Calculated properties

When orthorhombic Fr$_3$KBr$_4$ [Cmmm, no. 65] (+3% uniaxial deformation along [010]) is calculated with HSE06, the calculated smallest direct gap is 4.914 eV, the strain-induced change in total energy is 2.721 meV/atom and the uniaxial stress (tension positive) is 0.580 GPa.
We ran LDA on ScSF [P63/mmc] and found that its atomic volume is 13.7 Å³ per atom.
We ran WC on K2Cu [P6/mmm] and found that its atomic volume is 34.0 Å³ per atom.
When trigonal Ga$_2$Al$_2$PAs$_3$ [P3m1, no. 156] (+1% uniaxial deformation along [0001]) is calculated with HSE06, the cell length a is 3.965 Å, the lattice constant c is 13.19 Å, the ρ is 4.153 g/cm³, the average nearest-neighbour interatomic distance is 2.430 Å, the minimum first-shell coordination distance d$_{min}$ of P is 2.396 Å and the maximum distance from P to its first-shell neighbors is 2.412 Å.
When rhombohedral LiIrPb$_2$O$_6$ [R3, no. 146] is calculated with PBEsol, the lowest optical phonon frequency at Γ (imaginary shown as negative) is 77.35 1/cm.
When orthorhombic Mo$_2$RuNiSi$_2$ [Ima2, no. 46] is calculated with MACE-MPA-0 (machine-learned potential), the atomic volume is 15.6 Å³ per atom.
We ran SevenNet-l3i5 (machine-learned potential) on MnGaGe [P4/nmm] and found that its atomic volume is 15.3 Å³ per atom.
We ran HISS+SOC on orthorhombic AgAu$_2$In [Cmc2$_1$, no. 36] and found that its calculated electronic band gap is 0.00 eV.
When TaCo2Ni [I-4m2] (+3% shear strain between [100] and [001]) is calculated with EAM (force field), the strain-induced change in total energy is 3.419 meV/atom and the σ$_{shear}$ is 2.999 GPa.
When tetragonal Y$_2$Mn$_3$CrSi$_4$ [P$\bar{4}$m2, no. 115] is calculated with SevenNet-l3i5 (machine-learned potential), the bulk modulus K is 122 GPa.
We ran PET-OMat-S (machine-learned potential) on tetragonal PbHgSe$_2$ [P4/mmm, no. 123] and found that its formation energy from the elements is -0.06 eV per atom.
When Mn3Sn [Pm-3m] is calculated with LDA (remark: not the ground state), the atomic volume is 12.8 Å³ per atom. As measured, Mn3Sn (P63/mmc) has a volume of 15.77 Å³/atom (diffraction).
We ran r²SCAN+D3(BJ) on monoclinic ordered BBr$_{1.5}$I$_{1.5}$ [Pm, no. 6] and found that its atomic volume is 35.5 Å³ per atom.
When orthorhombic Ti$_2$NbNi$_3$Cu$_3$Al$_3$ [Imm2, no. 44] (at 10 GPa) is calculated with HSE06, the N(E) within ~0.4 eV of E$_F$ is 0.211 states/eV per atom.
When orthorhombic Ca$_3$ScNSb$_2$ [Immm, no. 71] (+1% uniaxial deformation along [010]) is calculated with PBEsol, the calculated electronic band gap is 0.00 eV.
We ran PET-OMAD-S (machine-learned potential) on WRu6 [Immm] and found that its formation energy from the elements is 0.14 eV per atom.
We ran PET-MAD-S 1.6 (machine-learned potential) on Ga2PAs [P4/mmm] and found that its atomic volume is 17.8 Å³ per atom.
We ran HSE06 on a sheet of CrOCl (-1% uniaxial strain in its plane, at right angles to a shortest lattice vector) and found that its largest atomic spin magnetic moment is 2.910 μB.
We ran rMS-RPBEl on trigonal In$_3$AlN$_3$P [P3m1, no. 156] (remark: doubtful: it includes the strain energy of another functional's geometry) and found that its formation energy from the elements is 0.02 eV per atom.
We ran PBEsol on scheelite-type SrMoO$_4$ (at 8 GPa) and found that its calculated electronic band gap is 3.70 eV.
When rhombohedral Fe$_4$NiGa$_2$ [R$\bar{3}$m, no. 166] ((0001) in-plane biaxial strain of +1.5%, no out-of-plane cell relaxation) is calculated with PBEsol, the N(E) within ~0.2 eV of E$_F$ is 0.521 states/eV per atom, the spin polarization ratio near the Fermi energy is 3.24 %, the largest atomic spin magnetic moment is 2.211 μB and the mean in-plane stress (negative in compression) is 6.712 GPa.
We ran HSE06 on chalcopyrite ZnSnSb$_2$ (-1.5% uniaxial deformation along [100]) and found that its atomic volume is 31.5 Å³ per atom.
We ran BLYP on cubic Mg$_6$GeO$_8$ [Fm$\bar{3}$m, no. 225] (remark: doubtful) and found that its hole conductivity effective mass (directional harmonic mean) is 1.238 m_0.
When cubic Zr$_6$AgAu [Pm$\bar{3}$, no. 200] is calculated with LDA, the N(E) within ~0.2 eV of E$_F$ is 1.205 states/eV per atom.
We ran r2SCAN on orthorhombic Rb$_2$PdBrCl$_2$I [Amm2, no. 38] (remark: doubtful) and found that its hole conductivity effective mass (directional harmonic mean) is 1.977 m_0.
We ran HSE06 on tetragonal GeSi$_2$C$_2$Sn [I$\bar{4}$m2, no. 119] and found that its N(E) within ~0.2 eV of E$_F$ is 0.032 states/eV per atom.
We ran mBEEF on tetragonal Cs$_2$GeCl$_5$Br [I4mm, no. 107] (remark: doubtful) and found that its hole conductivity effective mass (directional harmonic mean) is 1.980 m_0.
When triclinic Os$_9$O$_{10}$ [P$\bar{1}$, no. 2] is calculated with vdW-DF-C09, the N(E) within ~0.4 eV of E$_F$ is 0.618 states/eV per atom.
When orthorhombic PbNb$_6$O$_{16}$ [Amm2, no. 38] is calculated with HSE06, the formation energy from the elements is -2.61 eV per atom.
When C12H12N2Te2 [P-1] (+1.5% uniaxial strain along [001]) is calculated with r²SCAN+rVV10, the atomic volume is 11.3 Å³ per atom. Experimentally, unstrained C12H12N2Te2 (P-1) has a volume of 11.63 Å³/atom (93 K, diffraction).
When monoclinic Cu$_2$Ga$_2$SiGeSe$_8$ [C2, no. 5] is calculated with r2SCAN, the atomic volume is 23.5 Å³ per atom.
When monoclinic C$_4$H$_{12}$Al$_2$B$_{12}$Cl$_{12}$ [P2$_1$/c, no. 14] (at 2 GPa) is calculated with r²SCAN+D4, the atomic volume is 13.4 Å³ per atom. As measured, C4H12Al2B12Cl12 (P21/c) at ambient pressure has a volume of 15.47 Å³/atom (100 K, diffraction).